rhombohedral AuPt (R-3m)
functional: DFT (r2SCAN)
elastic Debye temperature: 204.2 K

NiO, ultrathin sheet
functional: SevenNet-0 (machine-learned potential)
lowest optical phonon at the zone centre (negative if imaginary): 56.85 cm⁻¹

TiZrN2 (P-6m2)
functional: DFT (PBE)
energy of formation: -1.7 eV per atom

Cs2Na2PBr (P4mm)
functional: PET-MAD-S 1.6 (machine-learned potential)
bulk modulus: 15 GPa

monoclinic HfN3TiZr (C2/m), under biaxial strain of +1% in the (001) plane
functional: DFT (PBEsol)
density of states within about 0.4 eV of the Fermi level: 0.313 states/eV per atom
energy relative to the unstrained cell: 3.254 meV/atom
mean in-plane stress, positive in tension: 4.848 GPa

monoclinic Hf2NiPtSi2 (P2_1/m)
functional: MACE-MPA-0 (machine-learned potential)
lowest optical phonon at the zone centre (negative if imaginary): 82.81 cm⁻¹

rhombohedral FeLi2Ni3O8 (R-3m), under biaxial strain of +2.25% in the (0001) plane
functional: optB88-vdW
theoretical band gap: 0.0 eV

TiN (Fm-3m), on the lattice of ZrN
functional: DFT (LDA)
density of states within about 0.2 eV of the Fermi level: 0.556 states/eV per atom
mean Fermi velocity: 5.682 10⁵ m/s

monoclinic MoN6Ti5 (C2/m)
functional: PET-MAD-S 1.6 (machine-learned potential)
volume: 10 Å³ per atom

Cd8S3Te5 (P3m1), +2% uniaxial strain along [0001]
functional: Stillinger-Weber (force field)
energy relative to the unstrained cell: 2.754 meV/atom
uniaxial stress, positive in tension: 1.456 GPa

hexagonal AuBiCu3In (P-6m2)
functional: PET-MAD-S 1.6 (machine-learned potential)
energy of formation: 0.2 eV per atom

orthorhombic Ag2Ge2Mn2O7 (Ama2)
functional: PBE+U
largest spin moment on one atom: 4.580 μB

thortveitite-type Lu2O7Si2, (010)-plane biaxial strain: +2%, cell clamped out of plane
functional: DFT (PBEsol)
mean distance to the nearest neighbour: 1.755 Å
shortest distance from Si to its first shell of neighbours: 1.649 Å
longest distance from Si to its first shell of neighbours: 1.654 Å

tetragonal AlGaN2 (P4/mmm), under biaxial strain of -0.8% in the (001) plane
functional: DFT (LDA)
volume: 9 Å³ per atom

La2SSe2 (P-6m2), -2.4% biaxial strain in the (10-10) plane
functional: WC
theoretical band gap: 1.2 eV

rhombohedral CrN2Zr (R-3m)
functional: MACE-MPA-0 (machine-learned potential)
bulk modulus: 222 GPa

monoclinic AsNb4P3 (C2)
functional: DFT (PBEsol)
shortest distance from As to its first shell of neighbours: 2.560 Å
longest distance from As to its first shell of neighbours: 2.571 Å

Ga3AlP4 (P-4m2)
functional: GFN1-xTB (tight binding)
volume: 22 Å³ per atom

cubic O2Ru (Pa-3)
functional: DFT (r2SCAN)
density of states within about 0.4 eV of the Fermi level: 0.465 states/eV per atom
shear modulus (Hill average): 165.4 GPa
Young's modulus (Hill average): 421.6 GPa
elastic constant C11: 509.0 GPa
elastic constant C12: 213.3 GPa
elastic constant C44: 178.2 GPa
experiment: C44 = 144 GPa (Brillouin scattering)

simple cubic Ge (Pm-3m)
functional: vdW-DF-cx
bulk modulus: 66 GPa
experiment: Ge (Fd-3m): bulk modulus = 77.2 GPa

tetragonal Ge3Pb (P-4m2), in the SnGe3 lattice
functional: DFT (PBEsol)
remark: doubtful
density of states within about 0.2 eV of the Fermi level: 0.098 states/eV per atom

trigonal C2SiZr (P3m1)
functional: DFT (PBEsol)
theoretical band gap: 0.8 eV

orthorhombic Hf2NbO8Zr (Pmm2), under uniaxial strain of +1.5% in the [100] direction, other dimensions fixed
functional: SevenNet-l3i5 (machine-learned potential)
energy relative to the unstrained cell: 2.564 meV/atom
uniaxial stress, positive in tension: 4.755 GPa

tetragonal O6SnSr2Zr (I4/m)
functional: SevenNet-l3i5 (machine-learned potential)
lowest optical phonon at the zone centre (negative if imaginary): -91.63 cm⁻¹

tetragonal CPRbTi2 (P4mm)
functional: DFT (LDA)
energy of formation: -0.4 eV per atom

MoS2Se2W, ultrathin sheet, in-plane strain: +1.5%, biaxial
functional: DFT (PBE)
theoretical smallest direct gap: 1.362 eV

CsH2AsO4 (P21/m), +1% uniaxial strain along [100]
functional: mBJ
mean electron mass: 0.84 electron masses

monoclinic As3S12SbZr2 (Pm)
functional: BLYP
volume: 34 Å³ per atom

tetragonal Ba2NbO6Ti (P4/mmm)
functional: DFT (PBE)
density of states within about 0.2 eV of the Fermi level: 0.221 states/eV per atom

K2CuAsCl6 (Fm-3m)
functional: SevenNet-l3i5 (machine-learned potential)
volume: 25 Å³ per atom

monoclinic Cu2NiRu (Cm), under biaxial strain of +1% in the (100) plane
functional: DFT (PBE)
lattice constant a: 9.396 Å
lattice constant b: 2.561 Å
lattice constant c: 4.628 Å
density: 9.572 g/cm³
mean distance to the nearest neighbour: 2.527 Å
shortest distance from Ni to its first shell of neighbours: 2.534 Å

Te4TiZr, ultrathin sheet, in-plane strain: +2.4%, biaxial
functional: r²SCAN+D3(BJ)-ATM
remark: doubtful; without LO-TO splitting
top optical phonon: 239 cm⁻¹